Compound & Symmetry & System & Method & Result & experimental value \\
\hline
TiV4C4 & C2/m & spin-orbit: if heavy & linear response in r2SCAN & electron-phonon coupling λ in r2SCAN, with any correction for spin-orbit coupling 0.30 & - \\
alpha-CuMoO4 & P-1 & temperature: 300 & Boltzmann equation in the hybrid HSE06 & mean width of the phonons, as a share of their frequency, in HSE06 at 300 K 5.9 %; share of the lattice thermal conductivity that is tunnelling between modes in HSE06 at 300 K 41 % & - \\
Cu6Zn6Al & Fmm2 & - & r²SCAN & root-mean-square Fermi velocity 9.89 10⁵ m/s & - \\
MgZn2O3 & P3m1 & - & HSE06 & calculated least direct gap 2.96 eV & MgZn2O3 (alloy, P63mc): band gap = 3.99 eV (film, optical transmission) \\
silver selenide (Ag2Se) & I4_132 & - & r²SCAN & bulk modulus 57 GPa & - \\
LaRh3B2 & P6/mmm & - & isotropic Eliashberg theory in PBEsol & superconducting temperature by isotropic Eliashberg theory 4.7 K & superconducting temperature = 2.82 K (CaCu5 type) \\
BeTe & F-43m & - & PBEsol & bulk modulus 60 GPa & bulk modulus = 66.8 GPa (zinc blende (B3), powder, 300 K) \\
SrNd3Te4 & Pm-3m & - & r²SCAN & volume 33.1 Å³/atom & - \\
Cu3In2CrO6 & P63/mcm & - & r2SCAN+U & density 6.15 g/cm³; energy above competing phases 24 meV/atom & - \\
rhombohedral potassium niobate & R3m & - & r²SCAN & shear modulus 41.1 GPa; Young's modulus 111 GPa & - \\
Be2MoO4 & Pnma & temperature: 300 & r²SCAN & share of the heat-carrying phonons' scattering that is by four-phonon collisions at 300 K by the Boltzmann equation in r2SCAN 6.8 %; free path beyond which half of the heat is carried at 300 K by the Boltzmann equation in r2SCAN 26.2 nm; rise in the lattice thermal conductivity in r2SCAN at 300 K with one isotope of each element 2.0 % & - \\
rhenium diboride (ReB2) & R-3m & spin-orbit: if heavy & the bands' velocities (r2SCAN, with PBEsol's spin-orbit correction) & plasma energy in r2SCAN 6.43 eV & - \\
Cs2HfWB2O9 & C222_1 & - & r²SCAN & static permittivity 8.1 & - \\
pilsenite (Bi4Te3) & - & - & r2SCAN+rVV10 & density 8.32 g/cm³; energy above competing phases -8 meV/atom; cohesive energy 2.71 eV/atom; states at Fermi level 0.02 per eV per atom & density = 8.45 g/cm³ (pilsenite) \\
Sr3Si4As & R-3m & - & r2SCAN+rVV10 & bulk modulus 54 GPa & - \\
Ag3GeF7 & Cm & - & PBEsol, with HSE06's band energies & ambipolar mobility 1.0 cm²/(V s) & - \\